DFT results

## Ag1 Cd1 Rb1 Se2 (space group I-4m2, No. 119)
HSE06 hybrid DFT results
average volume per atom: 28.2 Å³/atom

## AlInSe2 (space group Pmmm), 3 + 3 superlattice
HSE06 hybrid DFT results
average volume per atom: 24.0 Å³/atom

## ordered Mo<sub>0.5</sub>W<sub>0.5</sub>Pt<sub>2</sub> (space group Pmmn, No. 59), 2 + 2 superlattice
PET-MAD-S 1.6 (machine-learned potential) results
average volume per atom: 15.2 Å³/atom

## Nb1 Ru3 (space group P6<sub>3</sub>/mmc, No. 194)
r2SCAN meta-GGA results
average volume per atom: 14.5 Å³/atom

## iron dinitride (FeN<sub>2</sub>) (space group Pnnm, No. 58)
DFT-LDA results
average volume per atom: 7.2 Å³/atom

## Ag1 Au1 Pt6 (space group P4/mmm, No. 123), 3 + 3 superlattice
MACE-MPA-0 (machine-learned potential) results
average volume per atom: 16.0 Å³/atom

## Bi2 P1 Sb1 Sn2 Zn2 (space group P1, No. 1)
GGA-PBEsol results
average volume per atom: 29.9 Å³/atom

## scheelite-type hafnium germanate
r2SCAN meta-GGA results
average volume per atom: 10.3 Å³/atom
lab value: volume 10.34 Å³/atom (diffraction)

## Cd2 Hg1 Mg1 Se4 (space group I-4, No. 82), 1 + 1 superlattice
r2SCAN meta-GGA results
average volume per atom: 28.4 Å³/atom

## Nb1 S2 Se2 Ta1 (space group Cm, No. 8), 1 + 1 superlattice
HSE06+D3(BJ) results
average volume per atom: 19.3 Å³/atom

## Bi2 O8 Sb1 V1 (space group P2/c, No. 13), 2 + 2 superlattice
TM results
average volume per atom: 13.2 Å³/atom

## B3 Cr2 (space group Cmcm, No. 63)
MACE-MPA-0 (machine-learned potential) results
average volume per atom: 7.8 Å³/atom
lab value: volume 8.10 Å³/atom (diffraction)

## TiNbCo2Cu2 (space group P-3m1)
MACE-MPA-0 (machine-learned potential) results
average volume per atom: 13.2 Å³/atom

## S1 Se1 Ta1 (space group R3m, No. 160), 4 + 4 superlattice
SCAN+rVV10 results
average volume per atom: 20.7 Å³/atom

## TaTiNbMo3 (space group P2/m), 1 + 1 superlattice
GGA-PBEsol results
average volume per atom: 16.1 Å³/atom

## 2H-niobium disulfide
rVV10 results
average volume per atom: 19.7 Å³/atom

## Hf1 Hg1 Ni4 (space group F-43m, No. 216)
PET-OMat-S (machine-learned potential) results
average volume per atom: 13.5 Å³/atom

## Al1 Cd1 Fe6 (space group Pm-3, No. 200), 1 + 1 superlattice
GGA-PBEsol results
average volume per atom: 12.4 Å³/atom

## CuSiAsTe (space group R3m)
GGA-PBEsol results
average volume per atom: 23.1 Å³/atom

## ZrNbVMn (space group P4/mmm), 1 + 1 superlattice
GGA-PBEsol results
average volume per atom: 15.6 Å³/atom

## As1 Gd2 O8 V1 (space group I-4m2, No. 119), 1 + 1 superlattice
r2SCAN meta-GGA results
average volume per atom: 13.7 Å³/atom

## Mo2 Nb3 Ta2 (space group R-3m, No. 166)
r2SCAN meta-GGA results
average volume per atom: 17.2 Å³/atom

## Ag1 Mg2 Y1 (space group F-43m, No. 216)
r2SCAN meta-GGA results
average volume per atom: 22.2 Å³/atom

## δ-tungsten mononitride
SevenNet-l3i5 (machine-learned potential) results
average volume per atom: 10.4 Å³/atom
lab value: volume 10.23 Å³/atom (diffraction)